CaPd intermetallic (space group #63)
functional: r2SCAN
volume: 23 A^3/atom

K3Be2F7 (space group P21212), no spin
functional: r2SCAN+rVV10
volume: 15 A^3/atom

scandium chromium carbide (ScCrC2) (space group #194)
functional: r2SCAN+rVV10
volume: 10 A^3/atom

calcium magnesium phosphide (Ca5MgP4) (space group #11)
functional: r2SCAN+rVV10
volume: 24 A^3/atom

lithium nickel palladium germanide (LiNiPdGe) (space group #62)
functional: r2SCAN
volume: 12 A^3/atom

Rb2MoO2F4 (space group #40)
functional: r2SCAN
volume: 17 A^3/atom

Na2Sm3Hg2Tl2 (space group I4/mmm)
functional: r2SCAN
volume: 28 A^3/atom

BaSrNF (space group #160)
functional: r2SCAN
volume: 21 A^3/atom

tantalum chromium hydride (TaCrH3) (space group #129)
functional: r2SCAN
volume: 8 A^3/atom

barium platinum oxide (Ba2Pt3O8) (space group #166)
functional: r2SCAN
volume: 16 A^3/atom

NaB3O5 (space group #122)
functional: r2SCAN+rVV10
volume: 13 A^3/atom
lab value: NaB3O5 (P21/c): volume = 11.12 Å³/atom (diffraction)

Li2PdAg2 intermetallic (space group #166)
functional: r2SCAN
volume: 15 A^3/atom

NaAu intermetallic (space group #63)
functional: r2SCAN
volume: 23 A^3/atom

Ti2SeS2 (space group P-1)
functional: r2SCAN
volume: 19 A^3/atom

Cd2As3I (space group #15)
functional: HSE06
volume: 27 A^3/atom
lab value: volume = 26.35 Å³/atom (diffraction)

lithium iron molybdenum oxide (Li3FeMoO5) (space group #1)
functional: r2SCAN
volume: 9 A^3/atom